DFT results

With PET-OMat-S (machine-learned potential), we obtain for BaCa3Al8 [P3m1] (remark: without LO-TO splitting) a highest-frequency Γ mode without LO–TO splitting of 303 cm⁻¹.
Calculations on VWB4 [Immm] with HSE (remark: without LO-TO splitting) yield a highest-frequency Γ mode without LO–TO splitting of 898 cm⁻¹.
Calculations on NiCo3Si4 [R3] with PET-OMAD-S (machine-learned potential) (remark: without LO-TO splitting) yield a highest-frequency Γ mode without LO–TO splitting of 431 cm⁻¹.
Calculations on nine-layer rhombohedral BaRuO3 with GGA-PBEsol (remark: without LO-TO splitting) yield a highest-frequency Γ mode without LO–TO splitting of 671 cm⁻¹. Experimentally, it has a highest zone-centre phonon of 625 cm⁻¹ (9-layer polytype, single crystal, 300 K, Raman scattering).
With SG4, we obtain for GaAlS2Se [Cm] (+0.5% isotropic strain within the (100) plane) (remark: without LO-TO splitting) a highest-frequency Γ mode without LO–TO splitting of 488 cm⁻¹.
With CAM-B3LYP, we obtain for monoclinic Ag2CO3 (at a pressure of 7.5 GPa) (remark: without LO-TO splitting) a highest-frequency Γ mode without LO–TO splitting of 1617 cm⁻¹.
With r²SCAN, we obtain for Fr2Tl2I3Br [Pm] (remark: without LO-TO splitting) a highest-frequency Γ mode without LO–TO splitting of 72 cm⁻¹.
Calculations on LaAuGa2 [R-3m] (+3% biaxial strain in the (0001) plane, other dimensions held) with HSE (remark: without LO-TO splitting) yield a highest-frequency Γ mode without LO–TO splitting of 157 cm⁻¹.